compound	space group	functional	V/N [Å3/atom]	measured
cesium bisulfate	P21/c, no. 14	PBE	18	volume 16.31 Å³/atom (diffraction)
SnSi3	Pmn21, no. 31	PET-OMAD-S (machine-learned potential)	23	-
NbCoNiSi2	I-4m2, no. 119	PBEsol	13	-
Sn3Si4Ge	Cm, no. 8	r2SCAN	26	-
InScO3	R3c, no. 161	r2SCAN	12	-
TaW	Imma, no. 74	MACE-MPA-0 (machine-learned potential)	17	-
NiAs-type chromium antimonide	-	SevenNet-l3i5 (machine-learned potential)	20	volume 19.88 Å³/atom (diffraction)
In2Si2O7	C2/m	LDA	12	volume 11.89 Å³/atom (300 K, diffraction)
MgZnCd3O5	Cm, no. 8	SevenNet-l3i5 (machine-learned potential)	15	-
TaNbW2S2O6	Cm	PET-MAD-S 1.6 (machine-learned potential)	13	-
β-Ge3N4	P63/m	PBEsol	12	-
AgAl3	C2/m, no. 12	EAM (force field)	17	-
GeSb2STe3	R3m, no. 160	LDA	27	-
Ti2NbCN2	Imm2, no. 44	r2SCAN	10	-
Sc3AlN4	C2/m	r2SCAN	11	-
TaTiO4	Cmmm, no. 65	MACE-MPA-0 (machine-learned potential)	11	-